{"formula": "CsMgF₃", "sg": "Pm-3m, #221", "case": "uniaxial strain ε = -3% along [111]", "xc": "WC", "calculated lowest direct bandgap [eV]": 6.864}
{"formula": "ordered Cd₀.₅Zn₀.₅Se", "sg": "P6₃mc, #186", "case": "+3% biaxial strain parallel to (0001)", "expt.": "unstrained Cd0.5Zn0.5Se (alloy, F-43m): band gap 2.1 eV (experimental value quoted from Adachi's 2009 compilation)", "xc": "HSE06@PBE", "calculated lowest direct bandgap [eV]": 1.590}
{"formula": "Ga3AlAs4", "sg": "P3m1", "case": "+1.5% biaxial strain in the (0001) plane", "expt.": "Ga0.75Al0.25As (alloy, F-43m): band gap 1.81 eV (film, 300 K, direct, reflectivity)", "xc": "AM05", "calculated lowest direct bandgap [eV]": 0.491}
{"formula": "ordered Hf₀.₅Zr₀.₂₅Ti₀.₂₅O₂", "sg": "I-42m, #121", "case": "+3% biaxial strain parallel to (001)", "xc": "DFT-PBE", "calculated lowest direct bandgap [eV]": 3.202}
{"formula": "ZnWO₄", "sg": "P2/c, #13", "case": "-2% biaxial strain parallel to (100)", "xc": "PBE0@PBE", "calculated lowest direct bandgap [eV]": 5.471}
{"formula": "rhombohedral BaTiO3", "sg": "R3m", "case": "-1% biaxial strain in the (0001) plane", "expt.": "unstrained BaTiO3 (tetragonal, P4mm): smallest direct gap 3.13 eV (single crystal, 298 K, from k^2 extrapolation, optical absorption edge)", "xc": "hybrid DFT (HSE06)", "calculated lowest direct bandgap [eV]": 3.975}
{"formula": "ordered Cd₀.₅Zn₀.₅O", "sg": "P3m1, #156", "case": "+0.5% biaxial strain parallel to (0001)", "xc": "DFT (r2SCAN)", "calculated lowest direct bandgap [eV]": 0.366}
{"formula": "rutile GeO₂", "case": "+2.25% biaxial strain parallel to (110)", "expt.": "unstrained GeO2 (rutile, P42/mnm): band gap 4.68 eV (10 K, optical absorption)", "xc": "HSE06@PBE", "calculated lowest direct bandgap [eV]": 2.363}
{"formula": "CaYbMg₄Bi₄", "sg": "C2/m, #12", "xc": "DFT-PBEsol", "remark": "4f levels left out", "calculated lowest direct bandgap [eV]": 0.490}
{"formula": "K₅AuO₂I₂", "sg": "Pbam, #55", "case": "at 2 GPa", "xc": "DFT-PBEsol", "calculated lowest direct bandgap [eV]": 2.354}
{"formula": "Hg₂CdSeTe₂", "sg": "I-4m2, #119", "xc": "hybrid DFT (HSE06)", "calculated lowest direct bandgap [eV]": 0.207}
{"formula": "La₂ScAlO₆", "sg": "P4/mmm, #123", "case": "at 5 GPa", "xc": "HSE03", "calculated lowest direct bandgap [eV]": 4.169}
{"formula": "cubic BaZrO₃", "sg": "Pm-3m, #221", "case": "+1.5% biaxial strain parallel to (001)", "expt.": "unstrained BaZrO3 (cubic perovskite, Pm-3m): smallest direct gap 5.3 eV (Gamma-Gamma)", "xc": "AM05", "calculated lowest direct bandgap [eV]": 3.184}
{"formula": "ordered Mg₀.₇₅Zn₀.₂₅O", "sg": "P3m1, #156", "case": "+1.5% biaxial strain parallel to (11-20)", "xc": "DFT-PBEsol", "calculated lowest direct bandgap [eV]": 2.027}
{"formula": "Al2SeS", "case": "sheet, +0.75% biaxial strain in its plane", "xc": "hybrid DFT (HSE06)", "calculated lowest direct bandgap [eV]": 3.499}
{"formula": "HfSn3S8", "case": "sheet, +1% biaxial strain in its plane", "xc": "DFT-PBE", "calculated lowest direct bandgap [eV]": 0.968}
{"formula": "Mg₃H₄Se₅", "sg": "P-3m1, #164", "case": "at 2 GPa", "xc": "r2SCAN+D3(BJ)", "calculated lowest direct bandgap [eV]": 2.970}
{"formula": "InAlO₃", "sg": "R3m, #160", "case": "uniaxial strain ε = +0.8% along [0001]", "xc": "HSE06@PBE", "calculated lowest direct bandgap [eV]": 3.853}
{"formula": "RbBr", "sg": "Fm-3m, #225", "case": "lattice parameters set to RbCl values", "expt.": "unstrained RbBr (Fm-3m): band gap 7.7 eV (single crystal)", "xc": "GLLB-SC", "calculated lowest direct bandgap [eV]": 8.658}
{"formula": "Ni2In-type BaH₂", "xc": "DFT-PBE", "calculated lowest direct bandgap [eV]": 2.784}
{"formula": "YAlTaNbO8", "sg": "P2", "xc": "PBE0@PBE", "calculated lowest direct bandgap [eV]": 6.223}
{"formula": "ordered Ge₀.₂₅Si₀.₇₅O₂", "sg": "C2, #5", "xc": "PBEsol+D3", "calculated lowest direct bandgap [eV]": 4.857}
{"formula": "H₃TeCCl₃", "sg": "P2₁/c, #14", "case": "uniaxial strain ε = -1% along [010]", "xc": "rev-vdW-DF2", "calculated lowest direct bandgap [eV]": 2.938}
{"formula": "ordered Ge₀.₇₅Si₀.₂₅", "sg": "P-6m2, #187", "xc": "hybrid DFT (HSE06)", "calculated lowest direct bandgap [eV]": 0.905}
{"formula": "Mg3S2Se", "sg": "P-3m1", "case": "+2% biaxial strain in the (11-20) plane, other dimensions held", "xc": "HSE06@PBE", "calculated lowest direct bandgap [eV]": 3.721}
{"formula": "ordered In₀.₅Ga₀.₅P", "sg": "P3m1, #156", "case": "+0.8% biaxial strain parallel to (0001)", "expt.": "unstrained In0.5Ga0.5P (alloy, F-43m): band gap 1.9 eV (298 K, direct, random alloy (disordered Ga/In))", "xc": "WC+SOC", "calculated lowest direct bandgap [eV]": 0.521}
{"formula": "LiH", "sg": "Fm-3m", "case": "-3.6% biaxial strain in the (111) plane, other dimensions held", "xc": "GW (G0W0@PBE)", "calculated lowest direct bandgap [eV]": 4.754}
{"formula": "Ca₃BN₂Br₃", "sg": "R32, #155", "case": "+3% biaxial strain parallel to (0001)", "xc": "DFT (r2SCAN)", "calculated lowest direct bandgap [eV]": 3.697}
{"formula": "SiO2", "sg": "P6422", "case": "+1.6% biaxial strain in the (0001) plane", "expt.": "unstrained SiO2 (P42/mnm): optical gap 8.75 eV (single crystal, 290 K, optical absorption threshold)", "xc": "HSE06@PBE", "calculated lowest direct bandgap [eV]": 7.677}
{"formula": "CaZn₅O₆", "sg": "R3, #146", "xc": "PBE+D3(BJ)", "calculated lowest direct bandgap [eV]": 1.265}
{"formula": "Ca₆P₃Br₂Cl", "sg": "P31m, #157", "xc": "PBE+D3(BJ)", "calculated lowest direct bandgap [eV]": 2.137}
{"formula": "HfSSe", "case": "two-dimensional crystal, biaxial in-plane strain ε = +0.5%", "xc": "DFT-PBEsol", "calculated lowest direct bandgap [eV]": 1.547}